Computed values

wurtzite MgO in P63mc, at 1.5 GPa; HSE06@PBE; calculated band gap: 5.07 eV; vs observed: MgO (phase not stated) at ambient pressure: band gap 7.8 eV (bulk value, approximate)
InGaO3 in #155; GGA-PBE; lowest optical phonon at the zone centre (negative if imaginary): 123.5 cm⁻¹; mean electronic relative permittivity: 4.949; long-wavelength refractive index (mean over directions): 2.225
Sn3SiO8 in R-3; vdW-DF2; mean electron mass: 0.17 m_e
sodium monoxide in #225, [111] axis strained by +2.4%, remaining dimensions unchanged; GGA-PBE; static permittivity: 8.0; vs observed: unstrained Na2O (Fm-3m): static permittivity 15 (at 450 MHz)
titanium(IV) oxide(B) in #12; LDA; bulk modulus: 209 GPa; vs observed: TiO2 (P42/mnm): bulk modulus 213 GPa (Hill average of measured elastic constants)
honeycomb sodium iridate; GGA-PBE; net moment: 0.17 μB/atom
Ba4SrZr5O15 in #65, ε_biax = +0.75% in the (001) plane; GGA-PBE; longest distance from Zr to its first shell of neighbours: 2.135 Å; strain normal to the (001) plane: -0.387 %
MgLaLuSe4 in I4mm; vdW-DF-C09; mean electron mass: 0.59 m_e
Mg3ZnO4 in P21/m; HSE06@PBE; calculated band gap: 4.96 eV
PdCoOS in #160; r²SCAN; calculated band gap: 0.00 eV
Al5InAs3P3 in #1, +1.2% [100] uniaxial strain; GGA-PBEsol; longest distance from In to its first shell of neighbours: 2.618 Å; mean transverse strain: -0.313 %
Ni3Si in Pm-3m, on the lattice of Ni3Ge; LDA; largest spin moment on one atom: 0.000 μB; Poisson's ratio (Hill average): 0.283; longitudinal speed of sound in a polycrystal: 6.586 km/s; transverse speed of sound in a polycrystal: 3.620 km/s; elastic Debye temperature: 547.0 K
TaNb2C3 in #139; GGA-PBE; density of states within about 0.2 eV of the Fermi level: 0.306 states/eV per atom
TiMoC in #156; GGA-PBE; density: 6.824 g/cm³; mean distance to the nearest neighbour: 2.119 Å; lattice constant a: 3.014 Å; lattice constant c: 4.820 Å; mean distance from the Mo site to its 3 nearest neighbours: 2.125 Å
Ca2SbI in #156; PET-OMat-S (machine-learned potential); elastic constant C11: 42.07 GPa; elastic constant C12: 14.86 GPa; elastic constant C13: 14.78 GPa; elastic constant C33: 48.19 GPa; elastic constant C44: -0.02 GPa
Ga2SeTe2, 2D slab, lattice fixed to that of Sb2SeTe2; HSEsol (remark: doubtful: this k-mesh is coarse for a metal); work function: 5.91 eV
ordered CoSi0.25Ge0.75 in #146; GGA-PBE; energy of formation: -0.28 eV/atom
TeMoO6 in #99; GGA-PBE; bulk modulus: 159 GPa
Ga4TeSe2S in #156, ordered P3m1 structure with 0% unlike-atom pairs; HSE06@PBE; calculated band gap: 1.01 eV
Na4TiP2O9 in #67, [001] axis strained by +2%, remaining dimensions unchanged; GGA-PBEsol; mean distance to the nearest neighbour: 1.782 Å; shortest distance from P to its first shell of neighbours: 1.528 Å; longest distance from P to its first shell of neighbours: 1.578 Å
ordered Mg0.2Hg0.8Se in #119; GGA-PBEsol; lowest optical phonon at the zone centre (negative if imaginary): 19.14 cm⁻¹
SrSn3 in #221; PBE+D3(BJ); bulk modulus: 44 GPa
YAlBN3 in P3m1; r²SCAN; density: 4.152 g/cm³; mean distance to the nearest neighbour: 1.787 Å; lattice constant a: 3.146 Å; lattice constant c: 7.875 Å; mean distance from the Y site to its 4 nearest neighbours: 2.160 Å
c-boron monophosphide, -1.5% [111] uniaxial strain; GGA-PBEsol (remark: without LO-TO splitting); top optical phonon: 832 cm-1; vs observed: unstrained BP (zinc blende, F-43m): highest zone-centre phonon 794 cm⁻¹ (300 K, Raman scattering)
antiperovskite Mn3ZnC in #221, ISPIN = 1; TPSS; calculated band gap: 0.00 eV
LaZrBr2 in #160; LDA (VWN); mean Fermi velocity: 1.023 10⁵ m/s
InGaSeTe in #46; GGA-PBE; lattice constant a: 6.591 Å; lattice constant b: 8.442 Å; lattice constant c: 8.399 Å; density: 5.559 g/cm³; mean distance to the nearest neighbour: 2.727 Å; shortest distance from Te to its first shell of neighbours: 2.680 Å
FePtNi in #156, ε_biax = +1.6% in the (11-20) plane; GGA-PBEsol; lattice constant a: 2.665 Å; lattice constant c: 6.354 Å; density: 13.34 g/cm³; mean distance to the nearest neighbour: 2.518 Å; shortest distance from Ni to its first shell of neighbours: 2.471 Å; longest distance from Ni to its first shell of neighbours: 2.708 Å
MoSeTe in #160; vdW-DF2 (remark: without LO-TO splitting); top optical phonon: 280 cm-1
Li2NbBiO6 in #146; optB88-vdW; mean electron mass: 0.62 m_e
Ni2AgSn in #225; LDA; density of states within about 0.2 eV of the Fermi level: 0.554 states/eV per atom; mean Fermi velocity: 6.269 10⁵ m/s
In2AlP2Sb in #119, ε_biax = -0.75% in the (001) plane; PET-MAD-S 1.6 (machine-learned potential); volume: 26.3 Å³/atom